Compound  Symmetry  Case  expt.  Functional  Remark  Result
TiPtSi  Pnma  at the lattice parameters of ZrPtSi  -  LDA  -  density of electronic states g(E) within roughly 0.4 eV on either side of the Fermi level 0.531 states/eV per atom
B2 TiRu  Pm-3m  -  -  GGA-PBEsol  -  density of electronic states g(E) within roughly 0.4 eV on either side of the Fermi level 0.285 states/eV per atom; modulus of rigidity (Hill average) 114.8 GPa; E_Hill 296.2 GPa; elastic constant C11 445.7 GPa; elastic constant C12 129.1 GPa; elastic constant C44 92.45 GPa
rocksalt titanium monocarbide  Fm-3m  -  shear modulus 186 GPa (face centered cubic), Young's modulus 460 GPa (cubic, ceramic, approximate), C11 500 GPa (NaCl structure), C12 110 GPa (single crystal), C44 175 GPa  GGA-PBEsol  -  density of electronic states g(E) within roughly 0.4 eV on either side of the Fermi level 0.161 states/eV per atom; modulus of rigidity (Hill average) 186.4 GPa; E_Hill 453.6 GPa; elastic constant C11 549.6 GPa; elastic constant C12 125.0 GPa; elastic constant C44 170.9 GPa
CsCl-type ScAu  -  -  -  r²SCAN  -  density of electronic states g(E) within roughly 0.4 eV on either side of the Fermi level 0.710 states/eV per atom
barium metal  Im-3m  -  -  optB88-vdW  -  density of electronic states g(E) within roughly 0.4 eV on either side of the Fermi level 1.326 states/eV per atom
palladium  Fm-3m  -  -  revPBE  doubtful  density of electronic states g(E) within roughly 0.4 eV on either side of the Fermi level 1.690 states/eV per atom
bcc bismuth  -  -  -  rSCAN  -  density of electronic states g(E) within roughly 0.4 eV on either side of the Fermi level 0.616 states/eV per atom
nickel monoaluminide  R-3m  -  NiAl (B2, Pm-3m): shear modulus 71.5 GPa (298 K); NiAl (CsCl type (B2), Pm-3m): Poisson's ratio 0.31; NiAl (Pm-3m): Young's modulus 190 GPa  GGA-PBEsol  -  density of electronic states g(E) within roughly 0.4 eV on either side of the Fermi level 0.437 states/eV per atom; modulus of rigidity (Hill average) 79.34 GPa; E_Hill 206.5 GPa; maximum zone-centre vibrational frequency of the computational cell 339.4 1/cm; Hill-averaged Poisson ratio 0.301; polycrystalline longitudinal sound velocity 6.781 km s⁻¹